Calculated properties

With B3PW91, we obtain for TaRuAs [F-43m] a computed band-gap energy of 1.70 eV. With DFT (PBEsol), we obtain for RhZrSb [F4̄3m, #216] a computed band-gap energy of 1.22 eV. With HSE06 hybrid DFT, we obtain for β-tellurium trioxide ((101̄0) plane strained biaxially by -1.6%) a computed band-gap energy of 3.16 eV. Measurements on unstrained TeO3 (VF3-type rhombohedral (phase I, beta-TeO3), R-3c) find a band gap of 3.25 eV (powder). With HSE06 hybrid DFT, we obtain for bcc sodium a computed band-gap energy of 0.00 eV. Measurements on it find a band gap of 0 eV (bcc, a metal, no gap). Calculations on C15 Ru₂La with DFT (PBEsol) yield a computed band-gap energy of 0.00 eV. Experiment gives Ru2La (Fd-3m) a band gap of 0 eV (a metal, no gap). Calculations on Rb4HCl2Br [P2/m] (+1% uniaxial strain along [100]) with LDA (VWN) yield a computed band-gap energy of 3.07 eV. Calculations on Cu₈Cr [I4/mmm, #139] with HSE06 hybrid DFT yield a computed band-gap energy of 0.00 eV. With HSE06 hybrid DFT, we obtain for Al₂GaScN₄ [Pmm2, #25] a computed band-gap energy of 3.80 eV. With vdW-DF-cx, we obtain for Sn₂Pb₃SeTe₄ [I4mm, #107] (at p = 3 GPa) (remark: doubtful: the gap is so narrow that the bands may be crossed or inverted) a computed band-gap energy of 0.06 eV. With r2SCAN meta-GGA, we obtain for NbAsS [Immm, #71] a computed band-gap energy of 0.00 eV. Calculations on Na₂Cs₂SIBr [I4mm, #107] with HSE06 hybrid DFT yield a computed band-gap energy of 3.22 eV. Calculations on Ga₂ZnTa [P4/mmm, #123] with rev-vdW-DF2 yield a computed band-gap energy of 0.00 eV.